LiRuSn4 (I4/mcm): theory against experiment

### Lattice constant a
| source | value | notes |
|---|---|---|
| GGA-PBE | 6.714 Å | calculated |
| experiment | 6.626 Å | diffraction |

### Lattice constant c
| source | value | notes |
|---|---|---|
| GGA-PBE | 11.29 Å | calculated |
| experiment | 11.17 Å | diffraction |

### Volume
| source | value | notes |
|---|---|---|
| rev-vdW-DF2 | 20.82 Å³/atom | calculated |
| SevenNet-l3i5 (machine-learned potential) | 21.22 Å³/atom | calculated |
| GGA-PBEsol | 20.59 Å³/atom | calculated |
| GGA-PBE | 21.2 Å³/atom | calculated |
| r²SCAN | 20.69 Å³/atom | calculated |
| r2SCAN+rVV10 | 20.41 Å³/atom | calculated |
| experiment | 20.43 Å³/atom | diffraction |